{"formula": "Ag2CdSnS3Se", "sg": "No. 8", "xc": "HISS", "volume [Å³/atom]": 25.3}
{"formula": "B5N2SbPAs", "sg": "No. 8", "xc": "HISS", "volume [Å³/atom]": 10.3}
{"formula": "ZrSe3", "sg": "P21/m", "case": "+2% uniaxial strain along [010]", "xc": "GFN1-xTB (tight binding)", "volume [Å³/atom]": 22.2, "experiment": "unstrained ZrSe3 (P21/m): volume = 23.74 Å³/atom (diffraction)"}
{"formula": "MgCd2Se2Te", "sg": "No. 8", "xc": "HSE06 hybrid DFT", "volume [Å³/atom]": 30.4}
{"formula": "Sc2InAlN4", "sg": "P3m1", "xc": "DFT (PBEsol)", "volume [Å³/atom]": 13.5}
{"formula": "CuPt-ordered GaP0.5As0.5", "case": "under biaxial strain of +0.5% in the (0001) plane", "xc": "DFT (PBEsol)", "volume [Å³/atom]": 21.5}
{"formula": "Pt", "sg": "No. 225", "case": "+2% uniaxial strain parallel to [001]", "xc": "DFT (PBEsol)", "volume [Å³/atom]": 15.1, "experiment": "unstrained Pt (Fm-3m): volume = 15.08 Å³/atom (diffraction)"}
{"formula": "CsPb2F5", "sg": "No. 139", "case": "-1.6% uniaxial strain parallel to [100]", "xc": "DFT (PBEsol)", "volume [Å³/atom]": 19.2}
{"formula": "HfPtS2Se2", "sg": "No. 12", "xc": "rVV10", "volume [Å³/atom]": 22.6}
{"formula": "ordered Mg0.4Zn0.6Se0.8Te0.2", "sg": "No. 160", "xc": "r2SCAN meta-GGA", "volume [Å³/atom]": 25.4}
{"formula": "MgGe2S2Se", "sg": "No. 71", "xc": "HSE06 hybrid DFT", "volume [Å³/atom]": 20.0}
{"formula": "CaCuCN", "sg": "No. 129", "xc": "MACE-MPA-0 (machine-learned potential)", "volume [Å³/atom]": 11.9}